Simulation summary

BaSrCa2Ag2 (Amm2), 1 + 1 superlattice
functional: MACE-MPA-0 (machine-learned potential)
volume per atom: 36.4 Å³ per atom

AgZr4 (I4/mmm)
functional: DFT (PBEsol)
volume per atom: 21.1 Å³ per atom

ordered Ga2Se2Te0.5S0.5 (Pmm2), m/n superlattice, m = 2, n = 2
functional: SevenNet-0 (machine-learned potential)
volume per atom: 29.5 Å³ per atom

AgIn2Ni (P-6m2)
functional: WC
volume per atom: 17.9 Å³ per atom

CoMoPt2 (Cmcm)
functional: EAM (force field)
volume per atom: 14.3 Å³ per atom

cubic barium plumbate
functional: r2SCAN meta-GGA
volume per atom: 15.8 Å³ per atom
measured: BaPbO3 (C2/m): volume 15.47 Å³/atom (diffraction)

PbSe2 (Pnnm)
functional: DFT (PBEsol)
volume per atom: 30.8 Å³ per atom

MgZnO2 (P3m1), 1 + 1 superlattice
functional: optB86b-vdW
volume per atom: 12.0 Å³ per atom

CoTi (Pm-3m)
functional: MS-PBEl
volume per atom: 13.4 Å³ per atom

Zr4Ta2BiSb (P4/mmm), 2 + 2 superlattice
functional: PET-MAD-S 1.6 (machine-learned potential)
volume per atom: 21.7 Å³ per atom

ordered Zr0.5Ti0.5Si0.5Ge0.5 (Pmm2), m/n superlattice, m = 2, n = 2
functional: DFT (PBEsol)
volume per atom: 16.4 Å³ per atom

YZn2AlGa (P4/nmm), 1 + 1 superlattice
functional: r2SCAN meta-GGA
volume per atom: 18.0 Å³ per atom

B19 AuTi
functional: SevenNet-l3i5 (machine-learned potential)
volume per atom: 17.1 Å³ per atom
measured: AuTi (Pm-3m): volume 17.23 Å³/atom (diffraction)

Cd3S2Te4Zn3 (Pm)
functional: DFT (PBEsol)
volume per atom: 27.7 Å³ per atom

NaPoSe2 (I41/amd)
functional: DFT (PBEsol)
volume per atom: 26.4 Å³ per atom

Ni3Sn (Pmmn)
functional: MACE-MPA-0 (machine-learned potential)
volume per atom: 12.9 Å³ per atom
measured: Ni3Sn (Fm-3m): volume 13.37 Å³/atom (diffraction)

K2CAs2 (C2/m)
functional: HSE06 hybrid DFT
volume per atom: 32.2 Å³ per atom

CdPb2S2Se2Sn (Pm), m/n superlattice, m = 3, n = 3
functional: MACE-MPA-0 (machine-learned potential)
volume per atom: 26.3 Å³ per atom

fluorite-type SnO2 (Fm-3m)
functional: r2SCAN meta-GGA
volume per atom: 10.8 Å³ per atom
measured: SnO2 (P42/mnm): volume 11.92 Å³/atom (diffraction)

Hg5Se2Te4Zn (P3m1)
functional: r2SCAN meta-GGA
volume per atom: 32.3 Å³ per atom

L12 Pd3Sn (Pm-3m)
functional: r2SCAN meta-GGA
volume per atom: 16.0 Å³ per atom
measured: volume 15.71 Å³/atom (diffraction)

AsBiLu4Sb2 (R-3m), m/n superlattice, m = 2, n = 2
functional: r2SCAN meta-GGA
volume per atom: 27.1 Å³ per atom

gamma-titanium monoaluminide
functional: HSE06 hybrid DFT
volume per atom: 16.0 Å³ per atom

TaW3 (Fm-3m)
functional: PET-OMAD-S (machine-learned potential)
volume per atom: 16.1 Å³ per atom

Co2Fe3Mn3 (P2_1/m), m/n superlattice, m = 2, n = 2
functional: DFT (PBEsol)
volume per atom: 10.0 Å³ per atom

BaPdRuSiGe (C222), 2 + 2 superlattice
functional: r2SCAN meta-GGA
volume per atom: 21.4 Å³ per atom

3R-niobium disulphide
functional: HSE06+D3(BJ)
volume per atom: 18.1 Å³ per atom

FeNi4 (I4/m)
functional: SevenNet-l3i5 (machine-learned potential)
volume per atom: 10.9 Å³ per atom

vanadium digermanide (I4/mmm)
functional: HSE06 hybrid DFT
volume per atom: 14.3 Å³ per atom

Ba2Sr2Hg3Ga (Pmm2), 1 + 1 superlattice
functional: r2SCAN+D3(BJ)-ATM
volume per atom: 34.3 Å³ per atom

Nb5RuSi2 (P-4m2)
functional: HSE06 hybrid DFT
volume per atom: 15.7 Å³ per atom

Al2CoNiTi (Pc), m/n superlattice, m = 2, n = 2
functional: EAM (force field)
remark: doubtful: it relaxed to a cell whose proportions differ from the given one's by over 8%
volume per atom: 14.7 Å³ per atom